La-Fe-Pb compound La6FePb2 [Fm-3m]
functional: r2SCAN
maximum local magnetic moment: 0.09 Bohr magnetons
net magnetization: 0.01 T
modulus of the electron spin polarization P(E_F): 2 %

copper iron oxide (CuFeO3) [R-3]
functional: r2SCANh
maximum local magnetic moment: 3.82 Bohr magnetons
net magnetization: 0.73 T

La-Mn-Co compound La2Mn2Co15 [R-3m]
functional: r2SCAN
maximum local magnetic moment: 3.52 Bohr magnetons
net magnetization: 1.44 T
modulus of the electron spin polarization P(E_F): 44 %
min(E_non-FM) − E_FM: 91 meV per magnetic atom

titanium vanadium nitride (TiV3N4) [Pm-3m]
functional: r2SCAN
maximum local magnetic moment: 1.34 Bohr magnetons
net magnetization: 0.00 T
modulus of the electron spin polarization P(E_F): 0.00 %
min(E_non-FM) − E_FM: -181 meV per magnetic atom

Ti-Pt-Ga compound Ti2PtGa [I4/mmm]
functional: r2SCAN
maximum local magnetic moment: 0.66 Bohr magnetons
net magnetization: 0.00 T
modulus of the electron spin polarization P(E_F): 0.00 %
min(E_non-FM) − E_FM: -16 meV per magnetic atom

manganese scandium oxide (Mn2ScO6) [P42/mnm]
functional: r2SCAN
maximum local magnetic moment: 2.36 Bohr magnetons
net magnetization: 0.13 T
min(E_non-FM) − E_FM: -62 meV per magnetic atom

calcium manganese oxide (Ca2Mn3O8) [C2/m]
functional: r2SCAN
maximum local magnetic moment: 2.51 Bohr magnetons
net magnetization: 0.00 T
min(E_non-FM) − E_FM: -11 meV per magnetic atom
measured: ordered moment = 2.5 μB (for Mn, give or take 0.2, the larger of two Mn sites' moments, at 4 K, by neutron diffraction, on a powder)

Mn2ZnC [P63/mmc]
functional: r2SCAN
remark: the magnetic order is undecided
maximum local magnetic moment: 2.55 Bohr magnetons
net magnetization: 0.00 T
modulus of the electron spin polarization P(E_F): 0.00 %
min(E_non-FM) − E_FM: -3 meV per magnetic atom

rubidium platinum antimonide (Rb2PtSb) [Cmcm]
functional: r2SCAN+rVV10
remark: the magnetic order is undecided
maximum local magnetic moment: 0.15 Bohr magnetons
net magnetization: 0.05 T
modulus of the electron spin polarization P(E_F): 40 %

lutetium vanadium oxide (Lu2V2O7) [P-1]
functional: r2SCAN+U
maximum local magnetic moment: 1.24 Bohr magnetons
net magnetization: 0.15 T
min(E_non-FM) − E_FM: 1 meV per magnetic atom
measured: Lu2V2O7 (Fd-3m): ordered moment = 0.95 μB (powder, for V, 5 K, SQUID saturation moment per V), net moment = 0.176 μB/atom (at 5 K, by magnetisation measurements, on a polycrystal)

magnesium technetium nitride (Mg3TcN4) [Pmn21]
functional: r2SCAN
maximum local magnetic moment: 0.48 Bohr magnetons
net magnetization: 0.11 T
modulus of the electron spin polarization P(E_F): 100 %
min(E_non-FM) − E_FM: 14 meV per magnetic atom

copper iron vanadium oxide (CuFeV4O12) [C2]
functional: r2SCAN+U
remark: the magnetic order is undecided
maximum local magnetic moment: 3.97 Bohr magnetons
net magnetization: 0.00 T
min(E_non-FM) − E_FM: 0.0 meV per magnetic atom

manganese chromium oxide (MnCr2O8) [P-3]
functional: r2SCAN+U
remark: the magnetic order is undecided
maximum local magnetic moment: 2.53 Bohr magnetons
net magnetization: 0.24 T
min(E_non-FM) − E_FM: 0.0 meV per magnetic atom

trirutile Ta2VO6
functional: r2SCAN
maximum local magnetic moment: 2.06 Bohr magnetons
net magnetization: 0.00 T
min(E_non-FM) − E_FM: -16 meV per magnetic atom

nickel platinum fluoride (NiPtF6) [R-3]
functional: r2SCAN
maximum local magnetic moment: 1.70 Bohr magnetons
net magnetization: 0.25 T
min(E_non-FM) − E_FM: 2 meV per magnetic atom
measured: saturation moment per atom = 0.136 μB (LiSbF6 type, 4.2 K, magnetization vs 1/H)

Mn-Pd compound Mn3Pd7 [C2/m]
functional: r2SCAN
maximum local magnetic moment: 4.19 Bohr magnetons
net magnetization: 0.00 T
modulus of the electron spin polarization P(E_F): 0.00 %
min(E_non-FM) − E_FM: -46 meV per magnetic atom

iron vanadium molybdenum oxide (FeVMoO7) [P-1]
functional: r2SCANh
maximum local magnetic moment: 4.00 Bohr magnetons
net magnetization: 0.00 T
min(E_non-FM) − E_FM: -5 meV per magnetic atom
measured: ordered moment = 4 μB (for Fe, at 4 K, by neutron diffraction)

CoSb(PO4)2 [P-1]
functional: r2SCAN+U+rVV10
remark: the magnetic order is undecided
maximum local magnetic moment: 2.57 Bohr magnetons
net magnetization: 0.12 T
min(E_non-FM) − E_FM: -1 meV per magnetic atom

Zr-Ti-Bi compound ZrTi2Bi [Cmcm]
functional: r2SCAN
maximum local magnetic moment: 0.70 Bohr magnetons
net magnetization: 0.00 T
modulus of the electron spin polarization P(E_F): 0.00 %
min(E_non-FM) − E_FM: -25 meV per magnetic atom

titanium selenide (Ti3Se4) [P63/m]
functional: r2SCAN
maximum local magnetic moment: 0.60 Bohr magnetons
net magnetization: 0.00 T
modulus of the electron spin polarization P(E_F): 9 %
min(E_non-FM) − E_FM: -4 meV per magnetic atom

cerium tantalum nitride (Ce3Ta2N6) [I4/mmm]
functional: r2SCAN
remark: the magnetic order is undecided
maximum local magnetic moment: 0.91 Bohr magnetons
net magnetization: 0.22 T
modulus of the electron spin polarization P(E_F): 59 %
min(E_non-FM) − E_FM: 1 meV per magnetic atom

scandium antimonide (Sc5Sb2) [Cmcm]
functional: r2SCAN+rVV10
remark: the magnetic order is undecided
maximum local magnetic moment: 0.30 Bohr magnetons
net magnetization: 0.03 T
modulus of the electron spin polarization P(E_F): 12 %
min(E_non-FM) − E_FM: -1 meV per magnetic atom

manganese iron silicide (Mn3Fe2Si3) [P63/mcm]
functional: r2SCAN
maximum local magnetic moment: 3.20 Bohr magnetons
net magnetization: 1.54 T
modulus of the electron spin polarization P(E_F): 21 %
min(E_non-FM) − E_FM: 18 meV per magnetic atom

W-Fe compound WFe2 [P63/mmc]
functional: r2SCAN
maximum local magnetic moment: 2.66 Bohr magnetons
net magnetization: 1.56 T
modulus of the electron spin polarization P(E_F): 10 %
min(E_non-FM) − E_FM: 43 meV per magnetic atom

Zn4MnSe4S [Imm2]
functional: r2SCAN
maximum local magnetic moment: 4.19 Bohr magnetons
net magnetization: 0.00 T
min(E_non-FM) − E_FM: -50 meV per magnetic atom

Mn-Co-Al compound Mn2Co3Al [Cmmm]
functional: r2SCAN
maximum local magnetic moment: 2.95 Bohr magnetons
net magnetization: 1.38 T
modulus of the electron spin polarization P(E_F): 66 %
min(E_non-FM) − E_FM: 50 meV per magnetic atom

zinc chromium selenide (ZnCr5Se8) [F-43m]
functional: r2SCAN
maximum local magnetic moment: 3.42 Bohr magnetons
net magnetization: 0.63 T
modulus of the electron spin polarization P(E_F): 100 %
min(E_non-FM) − E_FM: 19 meV per magnetic atom

FeAlF5 [Immm]
functional: r2SCAN+U
maximum local magnetic moment: 3.42 Bohr magnetons
net magnetization: 0.00 T
min(E_non-FM) − E_FM: -1 meV per magnetic atom

Re-Ni compound ReNi [P4/mmm]
functional: r2SCAN
remark: the magnetic order is undecided
maximum local magnetic moment: 0.21 Bohr magnetons
net magnetization: 0.13 T
modulus of the electron spin polarization P(E_F): 26 %
min(E_non-FM) − E_FM: 1 meV per magnetic atom

Heusler Fe2TiSn [Fm-3m]
functional: r2SCAN
maximum local magnetic moment: 2.19 Bohr magnetons
net magnetization: 0.00 T
modulus of the electron spin polarization P(E_F): 0.00 %

MoCl3 [P63/mcm]
functional: r2SCAN+U+rVV10
maximum local magnetic moment: 2.09 Bohr magnetons
net magnetization: 0.00 T
min(E_non-FM) − E_FM: -145 meV per magnetic atom

W6Fe6C [Fd-3m]
functional: r2SCAN
maximum local magnetic moment: 2.59 Bohr magnetons
net magnetization: 0.98 T
modulus of the electron spin polarization P(E_F): 17 %
min(E_non-FM) − E_FM: 104 meV per magnetic atom